GGA-PBEsol predicts that tetragonal CsN$_{3}$ in I4/mcm, No. 140 has a cell volume per atom of 21.1 A^3/atom. MS-B86bl predicts that Sn3TaSe6Te2 in P2/m has a near-Fermi-level density of states (DOS, window half-width ≈ 0.4 eV) of 0.226 states/eV per atom. DFT-LDA gives In4AlP2Sb3 in R3m a cell volume per atom of 29.0 A^3/atom. BEEF-vdW gives WTaSi$_{2}$ in P$\bar{6}$m2, No. 187 a min. optical phonon freq. at Γ (imag. as negative) of 127.3 1/cm. GGA-PBEsol predicts that AlAgSeS in P3m1 has an orientationally averaged effective hole mass (harmonic average) of 0.644 mₑ, a polycrystalline shear modulus in the Voigt-Reuss-Hill approximation of 28.27 GPa, a Hill Young's modulus E$_{H}$ of 75.81 GPa, an elastic stiffness constant C$_{11}$ of 116.8 GPa and an elastic stiffness constant C$_{12}$ of 51.83 GPa. In experiments on CuAl2 (I4/mcm), the volume is 14.96 Å³/atom (diffraction). HSE predicts that CuAl$_{2}$ in Cmcm, No. 63 has a cell volume per atom of 14.7 A^3/atom. r²SCAN gives BaFeRhP$_{2}$ in I$\bar{4}$m2, No. 119 (-0.5% uniaxial deformation along [001]) a min. optical phonon freq. at Γ (imag. as negative) of 87.47 1/cm. HSE gives In2Al2P3As in R3m (-1% uniaxial strain along [0001]) a calculated direct gap E$_{g}$,dir of 1.861 eV. GGA-PBEsol gives Hf$_{2}$VTiN$_{4}$ in Pmm2, No. 25 a ΔE$_{f}$ of -1.67 eV atom⁻¹. GGA-PBEsol gives Sc$_{2}$SbTe in P4/mmm, No. 123 a bulk elastic modulus of 72 GPa. MACE-MPA-0 (machine-learned potential) gives Cd2Zn2S3Se in Cmm2 (+3.6% uniaxial strain along [010]) a cell volume per atom of 24.2 A^3/atom. MACE-MPA-0 (machine-learned potential) gives AlGaSbBi in I2$_{1}$2$_{1}$2$_{1}$, No. 24 a v$_{t}$ (polycrystal) of 1.929 km/s and a Debye temperature from elastic constants of 203.7 K. r²SCAN gives BaSiTe$_{3}$ in C2/m, No. 12 an orientationally averaged effective hole mass (harmonic average) of 0.508 mₑ. GGA-PBEsol predicts that TlPbGaBr6 in P3 has a bulk elastic modulus of 8 GPa. r²SCAN predicts that Zr$_{4}$Zn$_{3}$In in P4/mmm, No. 123 (in the Zr$_{4}$Au$_{3}$In lattice) has an electron-phonon resistivity at 300 K of 41.1 micro-ohm cm. PET-OMAD-S (machine-learned potential) predicts that hawleyite (CdS) (+1.5% axial strain along [111] at fixed cross-section) has a strain energy of 1.645 meV per atom and an applied uniaxial stress (σ > 0 for tension) of 1.404 GPa. r²SCAN predicts that Ni$_{2}$Al in Fd$\bar{3}$m, No. 227 (in the Ni$_{2}$In lattice) has a net magnetization of 0.18 μB per atom. r²SCAN gives Ti$_{5}$MoC$_{3}$N$_{3}$ in P3m1, No. 156 a cell volume per atom of 9.9 A^3/atom. HSE gives fluorite-type PtSn$_{2}$ (ε$_{biax}$ = +2% in the (111) plane, all other strains zero) a calculated VBM–CBM gap of 0.00 eV. r²SCAN predicts that YInGe2O7 in C2 has a min. optical phonon freq. at Γ (imag. as negative) of 90.90 1/cm, an average high-frequency dielectric constant of 3.439 and a long-wavelength index of refraction (isotropic average) of 1.854. TASK predicts that CeAu2Al in Fm-3m, No. 225 has a net magnetization of 0.20 μB per atom. PBEsol+SOC gives Na$_{2}$MnO$_{2}$ in P$\bar{3}$m1, No. 164 a near-Fermi-level density of states (DOS, window half-width ≈ 0.2 eV) of 0.469 states/eV per atom, a maximum site-projected spin moment of 3.833 μB and a largest single-atom μ$_{orb}$ (magnitude) of 0.012 μB. N12 gives AgRbK$_{2}$OI$_{2}$ in I4mm, No. 107 (remark: without LO-TO splitting) a highest phonon wavenumber at q = 0 (without LO–TO splitting) of 478 1/cm. Stillinger-Weber (force field) predicts that Hg$_{5}$SSe$_{2}$Te$_{2}$ in R3m, No. 160 has a bulk elastic modulus of 49 GPa. r²SCAN gives SrAlSi in I4$_{1}$md, No. 109 (in the SrGaSi lattice) (remark: doubtful) a product of resistivity and electron mean free path along the c direction of 21.87 10⁻¹⁶ Ω m². DFT-LDA gives Ca$_{3}$Al$_{2}$Te$_{6}$ in R3, No. 146 a calculated direct gap E$_{g}$,dir of 0.993 eV. HSE12s predicts that Ti2Mo2S5Te3 in P3m1 (+2.25% uniaxial strain along [1-100]) has a near-Fermi-level density of states (DOS, window half-width ≈ 0.4 eV) of 0.211 states/eV per atom. r2SCAN+rVV10 gives HfSnS$_{4}$ in P3m1, No. 156 a calculated direct gap E$_{g}$,dir of 2.115 eV. PET-MAD-S 1.6 (machine-learned potential) predicts that ZrPdGeSi in Pmn2$_{1}$, No. 31 has a cell volume per atom of 16.3 A^3/atom. r²SCAN gives Ba$_{2}$CuAu in R3m, No. 160 a cell volume per atom of 38.3 A^3/atom. HSE gives Nb$_{2}$AuC in R$\bar{3}$m, No. 166 ((10$\bar{1}$0) plane strained biaxially by +1.5%) a min. optical phonon freq. at Γ (imag. as negative) of 70.13 1/cm. r²SCAN predicts that MgCu$_{2}$SiS$_{4}$ in Pmn2$_{1}$, No. 31 ((010) plane strained biaxially by -3.6%) has a maximum distance from S to its first-shell neighbors of 2.429 Å and a perpendicular strain ε$_{⊥}$ along the (010) normal of 3.766 %.